Crystal & Space group & Functional & Result & observed \\
\hline
Nb2GaC (niobium gallium carbide) & R3m, no. 160 & r2SCAN & compression modulus 189 GPa & - \\
Ti5RuIr4 & P4/mmm, no. 123 & r2SCAN & Ti 3d projected DOS at the Fermi level (states/eV per Ti atom) 1.05; Ru 4d projected DOS at the Fermi level (states/eV per Ru atom) 0.33; Ir 5d projected DOS at the Fermi level (states/eV per Ir atom) 0.67 & - \\
RhPt4In & C2/m & r2SCAN & reflectance at a wavelength of 450 nm 63 %; reflectance at a wavelength of 550 nm 67 %; reflectance at a wavelength of 633 nm 69 %; reflectance at a wavelength of 650 nm 69 % & - \\
Y4ZnSe3 & Pm-3m, no. 221 & r2SCAN & unscreened Drude plasma energy 2.77 eV; lowest bulk plasmon energy 15.04 eV; −Re(ε)/Im(ε) at a wavelength of 633 nm 0.16; solar absorptance αs (opaque) 52 %; visible light transmittance of a 10 nm film 59 %; mean imaginary part of the interband dielectric function from 800 to 2500 nm 23 & - \\
Cs4K2CuSi2O8 & P42/mnm, no. 136 & r²SCAN+U & μ_0M_s 0.035 T & - \\
Ba2Pd2Ag15 & R-3m, no. 166 & r2SCAN & heat of formation -0.12 eV atom⁻¹ & - \\
Bi2ZnMnO6 & P4mm, no. 99 & r²SCAN+U shifted to the HSE06 gap & long-wavelength limit of the optical refractive index n∞ 2.48; electronic part of the relative permittivity (εel) 6.16; refractive index n (λ = 589 nm) 2.68; double refraction at long wavelengths 0.208; optical anisotropy Δn (589 nm) 0.297; direct absorption onset at α = 1 μm⁻¹ 2.41 eV & - \\
K3NpO4(OH)2·2H2O & P21/c & r²SCAN shifted to the HSE06 gap & 589 nm refractive index for polarization 43° off the c-axis 1.61; b-axis refractive index at 589 nm 1.74; refractive index at 589 nm for light polarized at 14° to a 1.78 & - \\
C10H8F2O2 & P-1, no. 2 & r²SCAN + SOC & spin splitting ΔEVB 0.00 meV; valence-band spin-splitting coefficient α 0.00 eV Å; conduction-band spin splitting Δc 0.00 meV; CB spin-splitting coefficient α 0.00 eV Å & - \\
Ca11Al14O32 & C2, no. 5 & r2SCAN & average QTAIM atomic volume of Ca 13.1 Å3; average QTAIM atomic volume of Al 3.6 Å3; average QTAIM atomic volume of O 19.2 Å3 & - \\
CaRhZnGa2 & I-4m2, no. 119 & r2SCAN & average QTAIM atomic volume of Ca 13.9 Å3; average QTAIM atomic volume of Rh 22.5 Å3; average QTAIM atomic volume of Zn 16.1 Å3; average QTAIM atomic volume of Ga 19.4 Å3 & - \\
TiV3Pd12 & P4/mmm & r2SCAN & magnetization M 0.00 μ_B/atom & - \\
LaMnRuC2 & I-4m2, no. 119 & r2SCAN & calculated energy band gap 0.00 eV & - \\
Ag2MnSnTe4 & I-42m, no. 121 & r²SCAN+rVV10 & compression modulus 44 GPa & - \\
AgTaNbS4 & P3m1 & r²SCAN+rVV10 & N(EF) with SOC 0.36 per eV per atom & - \\
Ag2PO4 & P-1 & HSE06 & largest absolute integrated magnetization in any Ag atomic sphere 0.53 μB & - \\
ZrNiAuAl & P-6m2, no. 187 & r2SCAN & interband contribution to ε2 at 3 eV 18; interband contribution to ε2 at 5 eV 11 & - \\
CsLaHgI6 & C2, no. 5 & r²SCAN+rVV10 & Vzz at the Cs nucleus -1.75 ×10²¹ V/m²; cesium electric field gradient (EFG) asymmetry parameter 0.63; abs(CQ) for Cs 0.145 MHz; Cs NQR frequency ν_NQR (highest line) 0.030 MHz; Vzz at the La nucleus -9.23 ×10²¹ V/m²; lanthanum electric field gradient (EFG) asymmetry parameter 0.10 & - \\
Na2PbMnCl6 & R3, no. 146 & HSE06 & largest absolute integrated magnetization in any Mn atomic sphere 4.50 μB & - \\
Ca11AlP9 & Iba2, no. 45 & r2SCAN & average QTAIM atomic volume of Ca 14.2 Å3; average QTAIM atomic volume of Al 7.2 Å3; average QTAIM atomic volume of P 35.2 Å3 & - \\
BaCrV2O8 & P-3m1, no. 164 & r²SCAN+U & site-averaged Cr spin moment (incl. induced contributions) 2 μB & - \\
Ca3Ir4Ge4 & I-43m, no. 217 & r2SCAN & ε1 at 633 nm 2.6; imaginary part of the dielectric constant at a wavelength of 633 nm 10 & - \\
CsZnScTe2Se & Cmcm, no. 63 & r²SCAN + SOC & spin splitting ΔEVB 0.00 meV; valence-band spin-splitting coefficient α 0.00 eV Å; conduction-band spin splitting Δc 0.00 meV; CB spin-splitting coefficient α 0.00 eV Å & - \\
TlHF2 & I4/mcm, no. 140 & r2SCAN & dNN(H–F) 1.14 Å; dNN(Tl–F) 2.89 Å & - \\
YNi4Ge & Cmmm & r2SCAN & maximum ρλ over the transport axes 14.8 ×10⁻¹⁶ Ω m² & - \\
C12H8CoN4O2 & P21/c, no. 14 & r²SCAN+rVV10 & K/G 1.97; vl 4.99 km/s; S-wave velocity VS 2.75 km/s; Debye-averaged speed of sound 3.06 km/s; Debye temperature θD 420 K; theoretical minimum κL 1.2 W/(m·K) & - \\
Ti2MnCoPt2Ga2 & P-4m2 & r2SCAN & ħω_p 2.76 eV; √⟨v_F²⟩ 2.53 ×10⁵ m/s; interconnect figure of merit ρλ 17.9 ×10⁻¹⁶ Ω m²; minimum unscreened plasma frequency 2.73 eV; maximum plasma frequency 2.78 eV; resistivity × MFP along the best axis 17.7 ×10⁻¹⁶ Ω m² & - \\
CsK2Te2 & P21/m, no. 11 & r²SCAN+rVV10 & number of electrons in occupied 5p states per Te atom 5.0; barycentre of the filled part of the Te 5p band referenced to the Fermi energy -1.96 eV & - \\
GdCuSn & P63mc, no. 186 & HSE06 & calculated energy band gap 0.00 eV & - \\
Ni4PtSn & P6/mmm, no. 191 & r2SCAN & first-neighbor distance r(Ni–Ni) 2.38 Å; dNN(Pt–Sn) 2.63 Å & - \\
α-molybdenum(IV) telluride & - & r²SCAN+rVV10 shifted to the HSE06 gap & long-wavelength limit of the optical refractive index n∞ 3.88; electronic part of the relative permittivity (εel) 15.0; refractive index n (λ = 589 nm) 4.94; double refraction at long wavelengths 0.780; optical anisotropy Δn (589 nm) 1.218; direct absorption onset at α = 1 μm⁻¹ 1.40 eV & refractive index 4.84 (2H, at 1550 nm, in the basal plane, spectroscopic ellipsometry), electronic permittivity 20.3 (2H, in the basal plane, infrared reflectivity), size of the birefringence 1.54 (roughly, negative, for light of 1,550 nm, by spectroscopic ellipsometry, on exfoliated multilayer flakes) \\
Gd2FeCo2 & Immm, no. 71 & r2SCAN & dNN(Fe–Co) 2.41 Å; dNN(Gd–Co) 2.93 Å & - \\